Calculated properties

formula	space group	system	experiment	functional	remark	result
AlGa₂In₃As₆	Pm, #6	Er-for-Al substitution, 1 of 4 replaced	-	PBEsol	-	calculated energy gap between occupied and unoccupied states 0.000 eV
Si₄Ge₃Sn	C2, #5	Pb-for-Sn substitution, 1 of 6 replaced	-	GFN1-xTB (tight binding)	-	calculated energy gap between occupied and unoccupied states 0.000 eV
AlGaIn₅P₇	R3m, #160	neutral Al antisite on the P site (site 3 of 7), supercell of 42 atoms	-	AK13	-	calculated energy gap between occupied and unoccupied states 0.296 eV
MoW₃S₅Te₃	Pm, #6	neutral S vacancy (site 5 of 5), supercell of 24 atoms	-	TM	-	calculated energy gap between occupied and unoccupied states 0.000 eV
Ta₂CuO₆	Imm2, #44	Ti-for-Ta substitution, 1 of 8 replaced	-	vdW-DF2	-	calculated energy gap between occupied and unoccupied states 0.344 eV
In₇NP₆	Imm2, #44	neutral P vacancy (site 2 of 3), supercell of 28 atoms	-	mBEEF	-	calculated energy gap between occupied and unoccupied states 0.000 eV
Hg₂Cd₂STe₃	Pmm2, #25	neutral interstitial Cu, supercell of 32 atoms	-	SOGGA	-	calculated energy gap between occupied and unoccupied states 0.000 eV
Al₃In₅As₆Sb₂	P1, #1	neutral Sb antisite on the In site (site 5 of 5), supercell of 32 atoms	-	r²SCAN+rVV10	-	calculated energy gap between occupied and unoccupied states 0.086 eV
Y2Ru3Ge5	C2/c	-	-	HSE06	-	calculated energy gap between occupied and unoccupied states 0.000 eV
TlPd₂Se₃	P3̄m1, #164	Ir-for-Pd substitution (6-fold site), 1 of 12 replaced	-	HSE06	-	calculated energy gap between occupied and unoccupied states 0.000 eV
W₂FeLiO₈	C2/c, #15	Ni-for-Fe substitution, 1 of 4 replaced	-	HSE06	not the ground state	calculated energy gap between occupied and unoccupied states 1.875 eV; net μ_spin per cell 16 Bohr magnetons; maximum atom-resolved spin moment 4.165 Bohr magnetons
AlGa₃In₄Sb₈	Cm, #8	neutral interstitial O, supercell of 32 atoms	-	r²SCAN	-	calculated energy gap between occupied and unoccupied states 0.056 eV
Nb₂AsP	C2, #5	-	-	rev-vdW-DF2	-	calculated energy gap between occupied and unoccupied states 0.000 eV
Mo₃Ni₂O₈	P6₃mc, #186	-	-	LDA	-	calculated energy gap between occupied and unoccupied states 0.000 eV
CoCdC₂O₆	R3̄, #148	N-for-O substitution, 1 of 24 replaced	-	HSE06	-	calculated energy gap between occupied and unoccupied states 2.712 eV; net μ_spin per cell 13 Bohr magnetons; maximum atom-resolved spin moment 2.792 Bohr magnetons
Pb₂SeTe	P2/m, #10	I-for-Se substitution (site 2 of 2), 1 of 6 replaced	-	rVV10	-	calculated energy gap between occupied and unoccupied states 0.000 eV
double perovskite NiMnSc₂O₆	-	neutral Ni vacancy, supercell of 40 atoms	-	r²SCAN0	not the ground state	calculated energy gap between occupied and unoccupied states 1.688 eV; net μ_spin per cell 16 Bohr magnetons; maximum atom-resolved spin moment 2.911 Bohr magnetons
B-Ta2O5	C2/c	Ge substituting for Ta, 1 in 8	-	revPBE0	-	calculated energy gap between occupied and unoccupied states 3.088 eV; net μ_spin per cell 1 Bohr magnetons; maximum atom-resolved spin moment 0.823 Bohr magnetons
Pt₃SnS₄Se₄	P3̄m1, #164	neutral Sn antisite on the S site (site 1 of 2), supercell of 36 atoms	-	GFN1-xTB (tight binding)	-	calculated energy gap between occupied and unoccupied states 0.000 eV
CdZn3S2Se2	Cm	Cu substituting for Cd, 1 in 4	-	HSE06	doubtful: a missing or small moment may come from starting with too little spin, or none	calculated energy gap between occupied and unoccupied states 0.000 eV
Hg₂Cd₂SeTe₃	Pmm2, #25	-	-	LDA	-	calculated energy gap between occupied and unoccupied states 0.033 eV
MoVO₅	P4/n, #85	-	ordered moment 0.41 μB (for V, 2 K, neutron powder diffraction)	HSE06	-	calculated energy gap between occupied and unoccupied states 2.472 eV; maximum atom-resolved spin moment 1.011 Bohr magnetons
Ga₈NAs₇	R3, #146	neutral Ga vacancy (site 3 of 4), supercell of 32 atoms	-	HSE06	-	calculated energy gap between occupied and unoccupied states 0.000 eV
KICl₂	C2/c, #15	neutral Cl vacancy, supercell of 32 atoms	-	HSE06	-	calculated energy gap between occupied and unoccupied states 1.984 eV; net μ_spin per cell 1 Bohr magnetons; maximum atom-resolved spin moment 0.429 Bohr magnetons